PBEsol gives Cu2GaScO4 [#164] (on the lattice of Cu2GaAlO4) (remark: without LO-TO splitting) a highest optical phonon frequency at Γ of 836 cm^-1.
PBE+U predicts that CsGeVO4 [Pnma] has a magnetic moment of 0.29 μB per atom.
PBE predicts that CsO3Cl [#160] (+0.75% biaxial strain in the (11-20) plane) has a static dielectric constant of 6.6.
PBEsol gives CsCl-type rhodium aluminide (at 7.5 GPa) a unit cell dimension a of 2.940 Å, a volumetric mass density of 8.486 g/cm^3, a mean NN distance of 2.546 Å, a shortest Rh–neighbor distance in the first coordination shell of 2.546 Å, a longest Rh–X distance (X = first-shell neighbor) of 2.546 Å and a volumetric strain of -3.219 %. Experiment gives RhAl (B2, Pm-3m) at ambient pressure a = 2.981 Å. Experiment gives RhAl (Pm-3m) at ambient pressure a density of 8.1 g/cm³ (X-ray).
PBEsol gives NiCuAl2 [#123] (-0.5% biaxial strain in the (100) plane) a minimum optical phonon frequency ω_min at the Γ point (imaginary modes negative) of 153.1 cm^-1.
PBEsol gives KNi2Se2 [#139] (-1% biaxial strain in the (001) plane) a mean atomic volume of 19.1 Å³/atom. In the lab, unstrained KNi2Se2 (I4/mmm) shows a volume of 20.49 Å³/atom (300 K, diffraction).
GW (G0W0 from PBE) gives zinc-blende ZnS [F-43m] (+2% uniaxial strain along [111], other dimensions held) a theoretical lowest direct band-gap energy E_dir of 3.201 eV. In the lab, unstrained ZnS (β, zincblende, F-43m) shows a band gap of 3.84 eV.
PET-MAD-S 1.6 (machine-learned potential) gives Ga5InN6 [#156] (+1% biaxial strain in the (0001) plane) a mean atomic volume of 12.2 Å³/atom.
SevenNet-l3i5 (machine-learned potential) predicts that IrNiCu2 [#99] (remark: without LO-TO splitting) has a highest optical phonon frequency at Γ of 208 cm^-1.
B3LYP predicts that SnSSe [P2/m] (+2% uniaxial strain along [001]) has a theoretical lowest direct band-gap energy E_dir of 2.037 eV.
RPBE predicts that Ge3C [#156] (+2.4% biaxial strain in the (10-10) plane, other dimensions held) has a density of states within about 0.2 eV of the Fermi energy of 0.113 states/eV per atom.
r²SCAN predicts that TiWO5 [#26] has a hole effective mass (harmonic mean over directions) of 3.969 m_e.
PBEsol gives MnFePd6 [#225] a mean atomic volume of 14.2 Å³/atom.
PBEsol gives ScTiCo4 [#216] a volumetric mass density of 7.452 g/cm^3, a mean NN distance of 2.482 Å, a unit cell dimension a of 6.641 Å and a ⟨dNN⟩ (Ti site, 16-fold coordination) of 2.784 Å.
r²SCAN+D3(BJ) predicts that zinc-blende aluminium phosphide [#216] (-4.5% uniaxial strain along [110], other dimensions held) has a minimum optical phonon frequency ω_min at the Γ point (imaginary modes negative) of 464.6 cm^-1.
r²SCAN gives TiB2 [P6/mmm] (at 16 GPa) a unit cell dimension a of 2.979 Å, a lattice constant c of 3.153 Å, a volumetric mass density of 4.763 g/cm^3 and a mean NN distance of 1.924 Å. In experiments on TiB2 (P6/mmm) at ambient pressure, the density is 4.5 g/cm³ (pore-free). In experiments on TiB2 (hexagonal, P6/mmm) at ambient pressure, a = 3.03, c = 3.229 Å.
PBE predicts that lithium hexafluoromanganate(IV) [#164] (remark: doubtful: it includes the strain energy of another functional's geometry) has an enthalpy of formation of -2.61 eV atom⁻¹.
PBE gives SnSi2 [#119] a GH of 42.96 GPa, a Young's modulus E in the Hill approximation of 105.5 GPa, a single-crystal elastic constant C11 of 128.2 GPa, a single-crystal elastic constant C12 of 22.17 GPa and a single-crystal elastic constant C13 of 43.21 GPa.
LDA predicts that γ-Zn3P2O8 (+3% shear strain between [001] and [010]) has a theoretical Eg of 3.85 eV.
rev-vdW-DF2 gives SnMgS2 [#99] a mean atomic volume of 24.4 Å³/atom.
HSE06@PBE gives rock-salt sodium bromide [#225] a theoretical lowest direct band-gap energy E_dir of 5.147 eV. Experiment gives it a band gap of 7.1 eV.
LDA predicts that alpha-quartz GeO2 [P3121] has an enthalpy of formation of -1.90 eV atom⁻¹. In experiments on it, the formation enthalpy is -131.7 kcal/mol (quartz type).
PBE0 gives LuCrO3 [Pnma] (remark: not the ground state) a magnetic moment of 0.60 μB per atom.
PET-MAD-S 1.6 (machine-learned potential) gives GeInGaS4 [#119] a mean atomic volume of 20.2 Å³/atom.
r²SCAN gives sodium magnesium fluoride [#62] a GH of 46.87 GPa, a Young's modulus E in the Hill approximation of 117.1 GPa, a νH of 0.249, a polycrystalline longitudinal sound velocity of 6.713 km s⁻¹ and an aggregate shear-wave velocity VS of 3.878 km s⁻¹. Experimentally, it has a shear modulus of 46.7 GPa (single crystal, Brillouin spectroscopy).
SCAN gives Ti3Nb2C2N3 [#160] a density of states within about 0.2 eV of the Fermi energy of 0.414 states/eV per atom.
r²SCAN predicts that La2ScAlO6 [#87] (+1.6% biaxial strain in the (001) plane, other dimensions held) has an energy difference ΔE with respect to the unstrained lattice of 6.977 meV atom⁻¹ and a mean in-plane normal stress in the tension-positive convention of 5.991 GPa.
HSE06@PBE predicts that Zn2SnGeO6 [#146] (-0.8% biaxial strain in the (10-10) plane) has a theoretical Eg of 3.34 eV.
PBE+U gives Eu3Pr4Ir3 [#186] an enthalpy of formation of -0.40 eV atom⁻¹.
PBEsol predicts that rock-salt ScN [Fm-3m] (+1.6% biaxial strain in the (001) plane) has a mean atomic volume of 11.5 Å³/atom. Experiment gives unstrained ScN (Fm-3m) a volume of 10.94 Å³/atom (diffraction).
LDA predicts that TaSnTe4 [#10] has a density of states within about 0.2 eV of the Fermi energy of 0.433 states/eV per atom.
PBEsol gives cubic diamond (carbon) (-1% biaxial strain in the (111) plane) a static dielectric constant of 5.8. In the lab, C (diamond, Fd-3m) shows a static permittivity of 5.5 (undoped).